At the DFT-PBEsol level, Al2GaAgIr2Ti3 (Amm2, orthorhombic) (remark: without LO-TO splitting) shows a highest optical phonon frequency at Γ of 360 cm-1.

According to rev-vdW-DF2, Ga2SeS (R3m, rhombohedral) (-1% isotropic strain within the (0001) plane) has an E_strained − E_unstrained of 1.961 meV per atom and an average in-plane stress (tensile positive) of -1.237 GPa.

At the DFT (LDA) level, scheelite lutetium orthovanadate (remark: doubtful: it includes the strain energy of another functional's geometry) shows a ΔEf of -3.33 eV atom⁻¹.

At the DFT-HSE06 level, Si3Ge2Sn (I-4m2, tetragonal) (1 GPa) shows a calculated band gap of 0.73 eV.

At the DFT-PBEsol level, Hg3S2Te (P63mc) (remark: without LO-TO splitting) shows a highest optical phonon frequency at Γ of 269 cm-1.

At the vdW-DF3-opt1 level, HfAuSn (F-43m) (remark: without LO-TO splitting) shows a highest optical phonon frequency at Γ of 148 cm-1.

According to r2SCAN+rVV10, MgLaPdSi2 (I-4m2) has a N(E) within ~0.2 eV of EF of 0.247 states/eV per atom.

At the DFT (LDA) level, Ga4Sb3P (P-43m, cubic) shows a volume per atom of 25.8 Å³ per atom.

At the DFT-r2SCAN level, CaPd2AsP3 (Imm2) (-1.2% biaxial strain in the (001) plane) shows an E_strained − E_unstrained of 3.786 meV per atom and an average in-plane stress (tensile positive) of -2.606 GPa.

According to DFT-HSE06, NiSe (P42/mmc) has a volume per atom of 18.7 Å³ per atom. When NiSe (P63/mmc) is measured, the volume is 15.55 Å³/atom (diffraction).

At the DFT-HSE06 level, Na2BrCl (Cmmm, orthorhombic) shows a calculated band gap of 5.56 eV.

According to DFT-PBEsol, GaNa4I2Cl3 (Cm, monoclinic) has a ΔEf of -1.42 eV atom⁻¹.